First-principles data

rVV10+SOC gives ordered In0.25Ga0.75P0.25Sb0.75 (P3m1) (under uniaxial strain of +2% in the [0001] direction, other dimensions fixed) a strain energy per atom of 3.618 meV per atom and a longitudinal stress in uniaxial tension (+) or compression (−) of 1.917 GPa.
HSE06 predicts that Hf2SiP3 (P-4m2) has a density of electronic states g(E) within roughly 0.2 eV on either side of the Fermi level of 0.205 states/eV per atom.
rVV10 gives black P (-0.75% [100] uniaxial strain) (remark: without LO-TO splitting) a maximum zone-center phonon frequency (no LO-TO splitting) of 456 cm⁻¹. As measured, unstrained P (orthorhombic A17 black phosphorus, Cmce) has a highest zone-centre phonon of 467 cm⁻¹ (Raman).
MACE-MPA-0 (machine-learned potential) gives Pt2Si (I4/mmm) (remark: doubtful) a V/N of 15.6 Å³ per atom. In experiments on Pt2Si (I4/mmm), the volume is 15.49 Å³/atom (diffraction).
r2SCAN predicts that Ge3N4 (P31c) has an orientationally averaged electronic relative permittivity εr,∞ of 4.782, a mean long-wavelength refractive index of 2.187 and a birefringence (ne − no) of -0.010. Measurements on Ge3N4 (Fd-3m) find a refractive index of 2.4 (Brillouin scattering combined with laser ultrasonics).
PET-MAD-S 1.6 (machine-learned potential) gives In3As2Sb (Pmn21) a bulk modulus K of 50 GPa.
r2SCAN predicts that GaCdAgSe3 (Cm) has an E_form of -0.59 eV per atom.
r2SCAN predicts that ordered Hf0.5Ti0.5GeO4 (I-4) (pressurized to 4 GPa) has a V/N of 9.7 Å³ per atom.